Simulation summary

Compound & Space group & System & Functional & Remark & Result & lab value \\
\hline
BaSrLaNbO6 & Cm & - & hybrid DFT (HSE06) & - & ω_max(Γ) of the simulation cell 773.8 cm⁻¹ & - \\
tetragonal CN₂TiV₂ & I4mm, no. 107 & - & PET-OMAD-S (machine-learned potential) & without LO-TO splitting & highest phonon wavenumber at q = 0 (without LO–TO splitting) 712 cm⁻¹ & - \\
tetragonal AgAl₅Ti & P4/mmm, no. 123 & - & hybrid DFT (HSE06) & - & frequency of the lowest Γ-point optical mode (negative values denote imaginary frequencies) 105.9 cm⁻¹ & - \\
triclinic AuLa₃S₆ & P1̄, no. 2 & -3.6% equibiaxial strain in (001) & PET-OMat-S (machine-learned potential) & - & ΔE vs. the undeformed cell 20.47 meV/atom; average in-plane normal stress (+ tensile, − compressive) -3.521 GPa & - \\
1T-hafnium(IV) sulfide & - & uniaxial strain ∥ [11̄00]: +3.6% & PET-MAD-S 1.6+D3(BJ) (machine-learned potential) & - & ΔE vs. the undeformed cell 11.35 meV/atom; stress along the uniaxial loading direction (positive for tension) 4.516 GPa & - \\
tetragonal SiC (carborundum) & P4₂/mnm, no. 136 & -1.6% equibiaxial strain in (001) & DFT (PBEsol) & - & ΔE vs. the undeformed cell 8.304 meV/atom; average in-plane normal stress (+ tensile, − compressive) -7.569 GPa & - \\
orthorhombic GaInS₂ & Pmn2₁, no. 31 & uniaxial strain ∥ [010]: -0.8% & PET-OMat-S (machine-learned potential) & doubtful: it relaxed to a cell whose proportions differ from the given one's by over 8% & ΔE vs. the undeformed cell 0.232 meV/atom; stress along the uniaxial loading direction (positive for tension) -0.324 GPa & - \\
tetragonal AgBaMg & I4/mmm, no. 139 & - & WC & - & enthalpy of formation -0.23 eV per atom & - \\
D022 Ni₃V & I4/mmm, no. 139 & +1.5% equibiaxial strain in (001) & hybrid DFT (HSE06) & - & frequency of the lowest Γ-point optical mode (negative values denote imaginary frequencies) 189.8 cm⁻¹ & - \\
Cd3SbClI2 & Pm & - & DFT (r2SCAN) & - & conduction-band effective mass 0.19 m_e & - \\
rhombohedral CdHgS₅Zn₃ & R3m, no. 160 & - & Stillinger-Weber (force field) & - & mean atomic volume 21.7 Å³/atom & - \\
tetragonal Ag₂RuSc₃ & P4/mmm, no. 123 & uniaxial strain ∥ [001]: +1% & DFT (r2SCAN) & without LO-TO splitting & highest phonon wavenumber at q = 0 (without LO–TO splitting) 289 cm⁻¹ & - \\
tetragonal Al₄FeMn & P4/mmm, no. 123 & - & PBEsol+SOC & - & net spin moment 0.16 μ_B/atom & - \\
HgTe & F-43m & -1% uniaxial strain along [111] & DFT (PBEsol) & - & mean atomic volume 34.3 Å³/atom & unstrained HgTe (F-43m): volume 33.50 Å³/atom (diffraction) \\
rhombohedral PtSe & R3m, no. 160 & +3% equibiaxial strain in (0001) & MS-B86bl & - & calculated band gap 0.00 eV & - \\
Co2AlSi2 & P-3m1 & +3% biaxial strain in the (0001) plane, other dimensions held & hybrid DFT (HSE06) & - & D(E) averaged from about 0.2 eV below to about 0.2 eV above EF 0.246 states/eV per atom; ΔE vs. the undeformed cell 27.37 meV/atom; average in-plane normal stress (+ tensile, − compressive) 11.42 GPa & - \\
orthorhombic B₄Ca₂Cu₂Rh₃ & Fmmm, no. 69 & - & DFT (r2SCAN) & - & D(E) averaged from about 0.4 eV below to about 0.4 eV above EF 0.348 states/eV per atom & - \\
rhombohedral BeK₂P₂Rb₂ & R3m, no. 160 & - & TASK & - & conduction-band effective mass 0.43 m_e & - \\
trigonal S₄Sn₃Te₂ & P3̄m1, no. 164 & - & rVV10 & - & mean atomic volume 26.6 Å³/atom & - \\
cubic Cd₂Cu & Fm3̄m, no. 225 & - & r2SCAN+SOC & - & calculated band gap 0.00 eV & - \\
orthorhombic Al₃Mo₃Nb₂TaTi₃ & Cmm2, no. 35 & - & BLYP & - & enthalpy of formation -0.29 eV per atom & - \\
cubic CoCr₂ & Fd3̄m, no. 227 & -0.5% equibiaxial strain in (111) & hybrid DFT (HSE06) & - & calculated band gap 0.00 eV & - \\
tetragonal CuO₄Sr₂Zn & P4/mmm, no. 123 & -1% equibiaxial strain in (001) & DFT (r2SCAN) & without LO-TO splitting & highest phonon wavenumber at q = 0 (without LO–TO splitting) 764 cm⁻¹ & - \\
Y4NO3 & Pm-3m & - & DFT (PBEsol) & - & D(E) averaged from about 0.2 eV below to about 0.2 eV above EF 0.275 states/eV per atom; Voigt–Reuss–Hill shear modulus 112.6 GPa; Hill-averaged Young's modulus 276.6 GPa; C11 377.0 GPa; C12 65.58 GPa; C44 90.46 GPa & - \\